Calculated properties

| Formula | Space group | System | Theory | Result | lab value |
|---|---|---|---|---|---|
| LiCo2O4 | C2/c | - | r²SCAN+U | shear modulus 81.1 GPa; Young's modulus (Y) 209 GPa; Poisson ratio (ν) 0.29; volumetric mass density 4.96 g/cm^3; B 162 GPa; universal anisotropic index 0.32 | - |
| Ba2ZrOSe3 | Immm | - | r²SCAN+rVV10 | average volume of barium atoms by Bader partitioning 26.8 Å^3; average volume of zirconium atoms by Bader partitioning 12.2 Å^3; average volume of oxygen atoms by Bader partitioning 16.4 Å^3; average volume of selenium atoms by Bader partitioning 34.7 Å^3 | - |
| BaPd2H4 | No. 88 | - | DFT (r2SCAN) | Fermi-level DOS projected onto Ba 5d orbitals (per eV per Ba atom) 0.57; Fermi-level DOS projected onto Pd 4d orbitals (per eV per Pd atom) 0.22; Fermi-level DOS projected onto H 1s orbitals (per eV per H atom) 0.055 | - |
| Nb4V2Ge3C3 | C2/c | - | DFT (r2SCAN) | average partial charge on niobium by Bader partitioning 1.40 e; average partial charge on vanadium by Bader partitioning 1.26 e; average partial charge on germanium by Bader partitioning -0.87 e; average partial charge on carbon by Bader partitioning -1.84 e | - |
| Ta3SBr7 | No. 8 | - | r²SCAN+rVV10 | stiffness coefficient c46 2.3 GPa | - |
| Sr3Ca12Mg | No. 123 | - | DFT (r2SCAN) | volume-normalized absorption cross section of a small nanosphere in water (400–700 nm) 80 μm²/μm³; volume-normalized absorption cross section of a small nanosphere in water (700–1350 nm) 6.1 μm²/μm³ | - |
| Ta8Fe | No. 139 | - | DFT (r2SCAN) | Neel temperature 127 K; magnetic transition temperature (MFA) 412 K; TCW 402 K; spin-wave bandwidth 204 meV | - |
| TiNb5Mo6 | No. 71 | - | DFT (r2SCAN) | average partial charge on titanium by Bader partitioning 1.17 e; average partial charge on niobium by Bader partitioning 0.54 e; average partial charge on molybdenum by Bader partitioning -0.64 e | - |
| CaSnGeO5 | C2/c | 119Sn Mössbauer spectrum | DFT (r2SCAN) | tin isomer shift referenced to SnO2 or CaSnO3 0.05 mm/s; tin quadrupole splitting Δ 1.31 mm/s; EFG Vzz (Sn) -15.7 ×10²¹ V/m²; EFG asymmetry parameter η at the Sn site 0.21 | - |
| V6Ge2P | P-62m | - | DFT (r2SCAN) | stiffness coefficient c11 231 GPa; stiffness coefficient c12 97.4 GPa; stiffness coefficient c13 56.7 GPa; stiffness coefficient c33 224 GPa; stiffness coefficient c44 98.9 GPa | - |
| RbTbIn2I6 | No. 146 | - | r²SCAN+rVV10 | effective mass of holes in the a–b plane 0.73 m0; c-axis hole mass mh,c 1.4 m0 | - |
| OsSbTe | P21/c | - | DFT (r2SCAN) | shear modulus 89.9 GPa; Young's modulus (Y) 220 GPa; Poisson ratio (ν) 0.22; volumetric mass density 10.8 g/cm^3; B 131 GPa; universal anisotropic index 0.36 | density 10.96 g/cm³ (arsenopyrite type, 298 K, X-ray density) |
| UFe6Ga6 | No. 71 | - | DFT (r2SCAN) | magnetization 0.72 T; spin polarization at the Fermi level -13 % | net moment 0.946 μB/atom (at 5 K, by magnetisation, on a single crystal) |
| Y3ONSe2 | No. 12 | - | DFT (r2SCAN) | bandgap pressure coefficient αP -31.0 meV/GPa; calculated volumetric deformation potential of the energy gap 2.37 eV; calculated aV (lowest direct gap) 1.86 eV; B 76.3 GPa | - |
| LiCo2Ge | Fm-3m | - | DFT (r2SCAN) | CIELAB lightness L* 79; CIELAB a* 2; yellowness (b*) 9; C* 9 | - |
| BiZrSi2O8 | I-4m2 | - | DFT (r2SCAN) | bulk modulus B 186 GPa | - |
| Cs2NdGdS4 | No. 164 | - | r²SCAN+rVV10 | effective mass of holes in the a–b plane 1.2 m0; c-axis hole mass mh,c 8.0 m0 | - |
| Ca5Au2In | No. 140 | - | DFT (r2SCAN) | shear modulus 17.0 GPa; Young's modulus (Y) 44.4 GPa; Poisson ratio (ν) 0.30; volumetric mass density 5.01 g/cm^3; B 37.2 GPa; universal anisotropic index 0.51 | - |
| ZrAl2Ge2 | No. 63 | - | DFT (r2SCAN) | electron occupation of the 4d subshell per zirconium atom 3.2; occupied Zr 4d band center relative to the Fermi level -2.47 eV; electron occupation of the 3p subshell per aluminum atom 2.0; occupied Al 3p band center relative to the Fermi level -4.69 eV; electron occupation of the 4s subshell per germanium atom 1.4; occupied Ge 4s band center relative to the Fermi level -8.62 eV | - |
| Sr2RuGa3 | No. 194 | - | DFT (r2SCAN) | ε2 at 0.5 eV excluding the intraband (Drude) term 58; ε2 at 0.75 eV excluding the intraband (Drude) term 39; ε2 at 1 eV excluding the intraband (Drude) term 19; ε2 at 1.25 eV excluding the intraband (Drude) term 19; ε2 at 1.5 eV excluding the intraband (Drude) term 18; ε2 at 2 eV excluding the intraband (Drude) term 22 | - |
| KIn2AlCl6 | No. 164 | - | r²SCAN+rVV10 | CBM effective mass 0.88 m0 | - |
| Ti2Ni2PdPtAl2 | P-4m2 | - | DFT (r2SCAN) | D(EF) 0.81 per eV per atom | - |
| Ni3IrGe2 | No. 26 | - | DFT (r2SCAN) | DOS at EF with SOC 0.29 per eV per atom | - |
| KLuCoO3 | No. 63 | - | r²SCAN+U | E_f -2.35 eV per atom | - |